Calculated properties

* RbK4CuO2Se [P4/mmm]: DFT (r2SCAN) formation energy from the elements -1.2 eV per atom
* NbSbSi [P4/nmm, #129]: DFT (PBEsol) formation energy from the elements -0.5 eV per atom
* ordered Rb₂NaP₀.₅As₀.₅ [P6̄m2, #187]: PET-MAD-S 1.6 (machine-learned potential) formation energy from the elements -0.4 eV per atom
* CaC2-type C₂Y: OFR2 formation energy from the elements -0.4 eV per atom [experiment: formation enthalpy = -98.01 kJ/mol, or -0.3386 eV/atom (High-temperature mass spectrometry of De Maria et al.)]
* Mo₃N₄Ti [P3̄m1, #164]: MACE-MPA-0 (machine-learned potential) formation energy from the elements -0.7 eV per atom
* ordered RbCl₀.₂I₀.₈ [Immm, #71]: DFT (LDA) (remark: doubtful: it includes the strain energy of another functional's geometry) formation energy from the elements -1.8 eV per atom
* Cl₂IK [R3̄m, #166]: RPA@r2SCAN formation energy from the elements -1.2 eV per atom
* AgCuIn2 [I4/mmm]: hybrid DFT (HSE06) (remark: doubtful: it includes the strain energy of another functional's geometry) formation energy from the elements 0.1 eV per atom
* AsI₄La₄P [C2/m, #12]: r2SCAN+D3(BJ)-ATM formation energy from the elements -2.0 eV per atom
* InLiPdRu [F4̄3m, #216]: DFT (r2SCAN) formation energy from the elements -0.1 eV per atom
* GeO₂ [C2/m, #12]: DFT (PBEsol) formation energy from the elements -1.7 eV per atom [experiment: GeO2 (phase not stated): formation enthalpy = -538 kJ/mol (298 K)]
* AgAs₄Ba₄Li₃ [Imm2, #44]: r2SCAN+rVV10 formation energy from the elements -1.1 eV per atom
* AuCa₂Cu₃ [Cm, #8]: PET-OMat-S (machine-learned potential) formation energy from the elements -0.3 eV per atom
* ordered Sr₀.₅Ca₀.₅HfO₃ [Imm2, #44]: hybrid DFT (HSE06) (remark: doubtful: it includes the strain energy of another functional's geometry) formation energy from the elements -3.5 eV per atom
* Hf₂Sn [I4/mmm, #139]: PET-OMAD-S (machine-learned potential) formation energy from the elements -0.4 eV per atom
* ordered Cd₀.₅Zn₀.₅S₀.₆₂₅Se₀.₃₇₅ [R3m, #160]: DFT (PBEsol) formation energy from the elements -0.7 eV per atom
* IrSn2 [Fm-3m]: WC formation energy from the elements -0.3 eV per atom
* F₆InRh [R3̄, #148]: WC formation energy from the elements -1.9 eV per atom
* BaGaMg [P4/nmm, #129]: DFT (PBEsol) formation energy from the elements -0.3 eV per atom
* Ge₃N₄O₂Ti [P1, #1]: r2SCAN+D3(BJ) (remark: doubtful: it includes the strain energy of another functional's geometry) formation energy from the elements -1.0 eV per atom
* Al₃As₂Sb [P3m1, #156]: DFT (PBEsol) formation energy from the elements -0.3 eV per atom
* Pd₂Y₃Zn [P4/mmm, #123]: DFT (PBEsol) formation energy from the elements -0.7 eV per atom
* Al₂FeMo₃ [P3m1, #156]: MACE-MPA-0 (machine-learned potential) (remark: not the ground state) formation energy from the elements -0.1 eV per atom
* Mg2SeTe [P3m1]: DFT (LDA) formation energy from the elements -1.0 eV per atom
* InSnZn₄Zr₆ [I4/mmm, #139]: r2SCAN+D3(BJ) formation energy from the elements -0.4 eV per atom
* AgTlSnF6 [P312]: LAK (remark: doubtful: it includes the strain energy of another functional's geometry) formation energy from the elements -2.4 eV per atom
* Zr4PdAg [Cmmm]: optB88-vdW formation energy from the elements -0.3 eV per atom
* AuCuPdZn [Pmmm, #47]: DFT (LDA) formation energy from the elements -0.4 eV per atom
* FeS₆Sc₅ [P3̄1m, #162]: hybrid DFT (HSE06) (remark: not the ground state) formation energy from the elements -1.8 eV per atom
* AlPdGa [P-6m2]: PET-OMat-S (machine-learned potential) formation energy from the elements -0.3 eV per atom
* BiNaTe₂Zr₂ [R3̄m, #166]: DFT (LDA) formation energy from the elements -0.8 eV per atom
* LaPtGa3 [I4mm]: PET-OMAD-S (machine-learned potential) formation energy from the elements -0.8 eV per atom